DFT results

Crystal  Symmetry  System  Theory  Remark  Result  lab value
tetragonal ordered AlAs0.25Sb0.75  I-42m, tetragonal  point defect V_Sb^0 (site 2 of 2), supercell of 32 atoms  LAK  -  theoretical largest E_g near the Fermi energy 0.295 eV; theoretical HOMO-LUMO energy gap ΔE_HL 0.000 eV  -
AlGaN2  P3m1  neutral H interstitial, 36-atom cell, from the pure elements  GGA-PBE  doubtful: it includes the strain energy of another functional's geometry  formation enthalpy 3.52 eV  -
Mg3Zn4S6Se  P1  neutral Zn vacancy (site 1 of 4), 28-atom cell  HSE06  -  theoretical largest E_g near the Fermi energy 2.920 eV; theoretical HOMO-LUMO energy gap ΔE_HL 0.000 eV; highest spin moment of any atom 0.330 Bohr magnetons  -
rock-salt NbC  Fm-3m  (001) surface, 13.3 Å film  GGA-PBEsol  -  γ_surf 1.65 J m⁻²  NbC (Fm-3m): mean surface energy 2.35 J/m²
rhombohedral ordered ZnS0.5Se0.5(11-20) surface  R3m, rhombohedral  7.8 Å thick  r²SCAN+rVV10  -  E_vac − E_CBM 3.43 eV  -
monoclinic Nb2MoWS4Se4  Pm, monoclinic  -  LDA  -  density of states within about 0.4 eV of the Fermi energy 0.507 states/eV per atom  -
cubic LiPd2Sn(1 1 0) surface  Fm-3m, cubic  6.7 Å thick  r²SCAN  doubtful: it includes the strain energy of another functional's geometry  γ_surf 0.98 J m⁻²  -
hexagonal AgAl  P-6m2, hexagonal  -  SevenNet-l3i5 (machine-learned potential)  -  formation energy per atom -0.05 eV/atom  -
monoclinic InAlO3  Cm, monoclinic  -  GGA-PBE  doubtful: it includes the strain energy of another functional's geometry  formation energy per atom -2.10 eV/atom  -
cubic niobium-tin  -  point defect Pb_Sn, site fraction 1/8  r²SCAN+rVV10  -  substitutional energy 1.01 eV  -
trigonal hafnium ditelluride (HfTe2)  P-3m1, trigonal  sheet, 3-layer  r²SCAN  -  density of states within about 0.2 eV of the Fermi energy 0.212 states/eV per atom  -
monoclinic MnPd4Zn  P2_1/m, monoclinic  -  r²SCAN  not the ground state  total magnetic moment per atom 0.80 μB per atom  -
TiPdGe  P-62m  (10-10) surface, 18.9 Å film  r²SCAN  -  density of states within about 0.2 eV of the Fermi energy 0.428 states/eV per atom  -
Ta2NbGe6  C222  -  GGA-PBE  -  a 5.001 Å; b 8.666 Å; cell parameter along the c axis 6.810 Å  -
scheelite-type HfSiO4  I41/a  (001) surface, 7.9 Å film  GGA-PBE  -  theoretical min. direct gap 4.662 eV  -
orthorhombic AgInBi(0 1 0) surface  Imm2, orthorhombic  4.2 Å thick  r²SCAN  -  density of states within about 0.2 eV of the Fermi energy 0.733 states/eV per atom  -
rhombohedral Bi2Te3  R-3m  sheet, 1 layer  HSE06  -  theoretical band gap 1.44 eV  Bi2Te3 (rhombohedral tetradymite, R-3m): band gap 0.14 eV (film, 10 layers, 300 K, ARPES)
rhombohedral BiSbSTe2  R3m, rhombohedral  point defect Pb_Sb, site fraction 1/7  r²SCAN+D3(BJ)  -  substitutional energy -0.17 eV  -
orthorhombic ordered GeS0.5Se0.5  Pmc2_1, orthorhombic  sheet, 2-layer  HSE06@PBE  doubtful  E_vac − E_CBM 3.23 eV  -
hexagonal Sr6AlInN6  P-6, hexagonal  -  PBE+D3(BJ)  -  electron band mass 0.19 mₑ  -
WO3  P-421m  F substituting for O (next to 1 W), 1 in 24  GGA-PBEsol  doubtful  total spin magnetic moment of the cell 0.330 Bohr magnetons; highest spin moment of any atom 0.016 Bohr magnetons  -
Sr2ZrTiO6  I4/m  (100) surface, 11.2 Å film  GGA-PBEsol  -  VBM depth below vacuum 6.18 eV  -
trigonal CdZn5S5O  P3m1, trigonal  -  HSE06  -  theoretical band gap 1.85 eV  -
orthorhombic FeCo3  Pmmm, orthorhombic  -  GGA-PBEsol  -  mean atomic volume 10.6 Å3/atom  -
scheelite hafnium germanate  -  -  MACE-MPA-0+D3(BJ) (machine-learned potential)  -  mean atomic volume 10.4 Å3/atom  volume 10.34 Å³/atom (diffraction)
trigonal ordered In0.5Ga0.5P(11-20) surface  P3m1, trigonal  4.0 Å thick  r²SCAN  -  nearest-neighbor distance averaged over all atoms 2.338 Å; height difference between the highest and lowest nuclei in the film 2.600 Å; separation of the closest pair of atoms 2.286 Å  -
tetragonal copper indium telluride (CuInTe2)  I-42d, tetragonal  (1 1 0)-oriented surface, 8.7 Å thick  GGA-PBEsol  -  theoretical min. direct gap 0.857 eV  bulk CuInTe2 (chalcopyrite, I-42d): band gap 0.95 eV (298 K)
orthorhombic HfPtSi2(0 1 0) surface  Pmc2_1, orthorhombic  6.8 Å thick  GGA-PBE  -  WF 3.43 eV  -
monoclinic Sc2AlN3  C2/m, monoclinic  -  GGA-PBE  -  mean atomic volume 10.6 Å3/atom  -
tetragonal ordered In0.5Al0.5Sb  I-42d, tetragonal  point defect Te_Sb, site fraction 1/16  GGA-PBEsol  -  a 6.430 Å; cell parameter along the c axis 12.49 Å; average distance from the dopant site to its 4 nearest neighbors 2.850 Å; relative change in volume per atom 1.374 %  -
ZnSnAsSb  R3m  -  GGA-PBEsol  -  mean atomic volume 27.7 Å3/atom  -
tetragonal In2GaAlSb4  I-42m, tetragonal  -  PET-MAD-S 1.6 (machine-learned potential)  -  mean atomic volume 32.0 Å3/atom  -